First-principles data

r²SCAN+rVV10 gives RbNaMn2P2 [P4/nmm] a computed minimum vertical gap between the valence and conduction bands of 1.22 eV.
HSEsol predicts that Cd2 Si1 Te4 [I-42m] has a computed minimum vertical gap between the valence and conduction bands of 2.42 eV and an energy above the lowest-energy combination of other phases of 11 meV/atom.
GGA-PBE gives F6 In1 P1 [Fm-3m] a computed minimum vertical gap between the valence and conduction bands of 5.09 eV.
HSE predicts that F4 O2 P2 [P-1] has a computed minimum vertical gap between the valence and conduction bands of 7.14 eV.
HSE predicts that O8 Ta2 Zn1 Zr1 [P2] has a computed minimum vertical gap between the valence and conduction bands of 5.46 eV.
HSE gives Cu1 Sc1 Se3 Sr1 [Cmcm] a computed minimum vertical gap between the valence and conduction bands of 1.82 eV.
In the lab, O2 Sr1 (tetragonal, I4/mmm) shows a density of 4.78 g/cm³ (298 K). HSE predicts that O2 Sr1 [Pa-3] has a computed minimum vertical gap between the valence and conduction bands of 5.25 eV, a crystal density of 4.17 g/cc and an energy above the lowest-energy combination of other phases of 83 meV/atom.
HSE predicts that Ca1 N1 Na1 [F-43m] has a computed minimum vertical gap between the valence and conduction bands of 2.61 eV.
In the lab, Cd1 Ge1 Li2 Se4 (Pna21) shows a band gap of 2.5 eV (powder, diffuse reflectance). In the lab, Cd1 Ge1 Li2 Se4 (orthorhombic) shows a density of 4.357 g/cm³ (calculated from X-ray cell). HSEsol predicts that Cd1 Ge1 Li2 Se4 [Pmn2₁] has a computed minimum vertical gap between the valence and conduction bands of 2.47 eV, a crystal density of 4.45 g/cc and an energy above the lowest-energy combination of other phases of -23 meV/atom.
HSE predicts that C2 In1 N4 Tl1 [I-42d] has a computed minimum vertical gap between the valence and conduction bands of 4.08 eV.
HSEsol predicts that Cs1 Na1 P3 [Fmmm] has a computed minimum vertical gap between the valence and conduction bands of 1.33 eV and a crystal density of 3.20 g/cc.
HSE predicts that CsNdO2 [P63/mmc] (remark: 4f levels left out) has a computed minimum vertical gap between the valence and conduction bands of 4.28 eV.